[r2SCAN with the coupling to phonons] Tm2RuZn3 in R-3m: Sommerfeld coefficient γ in r2SCAN = 9.34 mJ/(mol K²)
[HSE06] La3GaSe6 in Cmc21: net moment = 0.00 μB per atom
[r2SCAN] SrAs2O6 in P-31m: energy of formation = -1.93 eV per atom
[first-order quasi-harmonic phonons in HSE06 (with r2SCAN's k-mesh correction)] Al2GeTe in I-42d: volume at 300 K with vibrations by HSE06 = 26.98 Å³ per atom, share of the positive part of the expansion at 300 K that modes with a negative Grüneisen parameter cancel, by HSE06 = 19 %
[rev-vdW-DF2] HfSBr in Pmmn: net moment = 0.00 μB per atom
[r2SCAN, for the best-conducting or the mean polarisation] HfZrTi2P2 in I4mm (remark: above a zero of ε1 at 1.36 eV that is too damped to count): energy of the lowest plasmon for the best-conducting or the mean polarisation = 19.53 eV
[optB86b-vdW] BiTe in P-3m1: calculated band gap = 0.00 eV
[HSE06] MgB2O4 in Pbcn, temperature: 300: lattice thermal conductivity in its best direction at 300 K by the Boltzmann equation in HSE06 = 12.09 W/(m K), mean lattice thermal conductivity with one isotope of each element at 300 K by the Boltzmann equation in HSE06 = 7.01 W/(m K), share of the heat-carrying phonons' scattering that is by four-phonon collisions at 300 K by the Boltzmann equation in HSE06 = 12.5 %, free path beyond which half of the heat is carried at 300 K by the Boltzmann equation in HSE06 = 6.4 nm, lattice thermal conductivity along a at 300 K by the Boltzmann equation in HSE06 = 3.73 W/(m K), lattice thermal conductivity along b at 300 K by the Boltzmann equation in HSE06 = 12.09 W/(m K)
[HSE06] Ga2GeO5 in I41/amd: calculated band gap = 4.32 eV
[r2SCAN+U] layered LiCrO2: free path beyond which half of the heat is carried at 300 K by the Boltzmann equation in r2SCAN+U = 16.9 nm, share of the heat-carrying phonons' scattering that is by four-phonon collisions at 300 K by the Boltzmann equation in r2SCAN+U = 21.3 %
[r2SCAN] HfGe in Pnma, (211) face: work function = 3.90 eV
[r2SCAN] delafossite CuRhO2 in R-3m: electronic permittivity by r2SCAN = 9.69
[r2SCAN] HoIn3 in Pm-3m, (111) face: surface energy = 0.70 J/m²
[r2SCAN] La4Ge2As in I-42d: phonon-limited resistivity at 300 K along the best direction in r2SCAN, with any correction for spin-orbit coupling = 274.18 μΩ cm
[Boltzmann equation in r2SCAN] monazite-type BiPO4 in P21/c: share of the lattice thermal conductivity that is tunnelling between modes at 300 K by the Boltzmann equation in r2SCAN = 29.31 %, ratio of the best direction's lattice thermal conductivity to the worst's at 300 K by the Boltzmann equation in r2SCAN = 1.41, lattice thermal conductivity in its worst direction at 300 K by the Boltzmann equation in r2SCAN = 1.24 W/(m K), mean width of the phonons, as a share of their frequency, in r2SCAN at 300 K = 4.4 %, mean lattice thermal conductivity in r2SCAN at 300 K = 1.45 W/(m K)
[r2SCAN+DMFT at 600 K with a fixed double counting] Sc2Fe3Si in P63/mmc, double counting: fixed, bands: r2scan, kelvin: 600, wavelength: 5000: paramagnet's gap in DMFT's optics = 0.0 eV, reflectance at 5000 nm by DMFT = 82 %, absorption coefficient at 5000 nm by DMFT = 25.8 per μm, weight of the conductivity under 0.5 eV by DMFT, as a share of the bands' = 86 %, solar absorptance of a flat surface by DMFT = 38.8 %, daylight transmittance of a metal's 10 nm film by DMFT = 22 %
[r2SCAN] LaIrGe in I41md: energy of formation = -0.94 eV per atom
[r2SCANh] double perovskite Ca3WO6: volume = 12.8 Å³ per atom [lab value: volume 12.91 Å³/atom (diffraction)]
[r2SCAN] Ti6O in P-31c: volume = 15.2 Å³ per atom [lab value: volume 15.49 Å³/atom (diffraction)]
[r2SCAN+rVV10] Rb2Sn2S3 in P21/c: bulk modulus = 16 GPa
[r2SCAN] La3ZnO in Imma: shear modulus = 24 GPa, Young's modulus = 64 GPa
[PBEsol] Ca5CuPb3 in P63/mcm, (10-11) surface: work function = 2.99 eV
[HSE06] BaLaFeO4 in I4mm: volume = 14.6 Å³ per atom
[r2SCANh] YAgTe2 in P-421m: volume = 29.9 Å³ per atom